Computed values

platinum nickel germanide PtNiGe2 (Pmn21), -1% (001) biaxial strain by WC -> DOS within ~0.2 eV of EF 0.345 states/eV per atom, E_strained − E_unstrained 2.481 meV/atom, average in-plane stress (tensile positive) -2.431 GPa
ordered Hf0.5Ti0.5N (P4/mmm), -0.5% (100) biaxial strain by revPBE -> DOS within ~0.2 eV of EF 0.391 states/eV per atom, average Fermi velocity 7.694 10⁵ m/s
ilmenite-type lithium metaniobate by DFT (PBEsol) -> cell volume per atom 11.0 Å³/atom; vs experiment: volume 11.26 Å³/atom (diffraction)
cesium thallium bismuth chloride Cs2TlBiCl6 (Fm-3m) by HSE06@PBE -> calculated smallest valence-to-conduction band gap at the same k-point 2.821 eV
MgCdSTe (P3m1), +2% (0001) biaxial strain by PBE+D3(BJ) (remark: without LO-TO splitting) -> highest phonon wavenumber at q = 0 (without LO–TO splitting) 351 cm^-1
W3MoO12 (Amm2) by DFT (r2SCAN) (remark: doubtful) -> harmonic average of the effective mass of holes over crystal directions 1.605 m0
CsCl-type CsI (Pm-3m) by DFT (LDA) -> cell volume per atom 42.4 Å³/atom; vs experiment: volume 47.62 Å³/atom (diffraction)
CSi5 (I-4m2) by DFT (r2SCAN) -> DOS within ~0.2 eV of EF 0.039 states/eV per atom
zirconium tin oxide Zr3SnO8 (Pm-3m) by DFT (PBEsol) -> cell volume per atom 10.8 Å³/atom
lithium gallium carbide LiGaC (P63/mmc) by PBEsol+D3(BJ) -> average electron effective mass 0.27 m0
lead tin zirconium oxide Pb2SnZr3O9 (P-3m1) by SevenNet-0 (machine-learned potential) (remark: without LO-TO splitting) -> highest phonon wavenumber at q = 0 (without LO–TO splitting) 807 cm^-1
tantalum tin selenide TaSnSe4 (P-3m1), -1.5% (0001) biaxial strain by PBE+D3(BJ) -> cell length a 3.593 Å, lattice constant c 12.25 Å, density 7.461 g/cc, mean nearest-neighbor separation 2.645 Å, shortest Se–neighbor distance in the first coordination shell 2.622 Å, longest Se–neighbour distance in the first coordination sphere 2.668 Å
ε-iron monosilicide, ε_[111] = +0.8%, uniaxial by DFT (PBEsol) -> cell volume per atom 10.7 Å³/atom
Zr3Fe4Sb2 (P-62m) by DFT (PBEsol) -> cell length a 6.561 Å, lattice constant c 3.937 Å, density 8.377 g/cc, mean nearest-neighbor separation 2.482 Å, shortest Fe–neighbor distance in the first coordination shell 2.417 Å, longest Fe–neighbour distance in the first coordination sphere 2.896 Å
ScAlO3 (scandium orthoaluminate) (R32), external pressure of 2 GPa by DFT (PBEsol) (remark: doubtful) -> average electron effective mass 1.80 m0
Gd2SSe2 (P-6m2) by MACE-MPA-0 (machine-learned potential) -> bulk modulus 61 GPa
ferroelectric orthorhombic hafnium dioxide, -1% (001) biaxial strain by PET-MAD-S 1.6 (machine-learned potential) -> cell volume per atom 11.0 Å³/atom; vs experiment: unstrained HfO2 (P21/c): volume 11.53 Å³/atom (diffraction)
intermetallic TiZr2Al (R-3m) by revPBE -> calculated electronic band gap 0.00 eV
SnSiSSe3, freestanding sheet, isotropic in-plane strain of +1.2% by hybrid DFT (HSE06) -> calculated smallest valence-to-conduction band gap at the same k-point 1.374 eV
BaMnZn2 (P4/mmm), spins ferromagnetic by LAK -> magnetic moment per atom 0.98 μ_B/atom
orthorhombic nickel monogermanide (Pnma) by LDA (VWN) -> DOS within ~0.2 eV of EF 0.300 states/eV per atom
Ti2TaPd3Si3 (Amm2), +3% shear strain between [010] and [100] by DFT (r2SCAN) -> mean nearest-neighbor separation 2.496 Å, shortest Ta–neighbor distance in the first coordination shell 2.640 Å, longest Ta–neighbour distance in the first coordination sphere 3.344 Å
intermetallic Mn2FePd (P4/mmm) by DFT (PBEsol) -> Fermi-level density of states 0.723 states/eV per atom, average Fermi velocity 2.724 10⁵ m/s, spin polarisation near the Fermi level 53.18 %, maximum atom-resolved spin moment 3.030 μB
C5Si7 (P3m1), +5.4% shear deformation between [1-100] and [0001] by DFT (PBEsol) -> mean nearest-neighbor separation 1.850 Å, shortest Si–neighbor distance in the first coordination shell 1.883 Å, longest Si–neighbour distance in the first coordination sphere 1.941 Å